Simulation summary

compound & space group & case & functional & atomic volume [Å3/atom] & experimental value \\
\hline
HfLaO & P2$_{1}$/m & - & DFT (r2SCAN) & 19.0 & - \\
N$_{4}$Nb$_{5}$ & P31m & - & DFT (r2SCAN) & 11.8 & - \\
CoF$_{4}$Li & I4$_{1}$md & - & r2SCAN+U & 10.5 & CoF4Li (P21/c): volume = 10.65 Å³/atom (diffraction) \\
BaNb2Co2As4 & Amm2 & no spin & DFT (r2SCAN) & 20.0 & - \\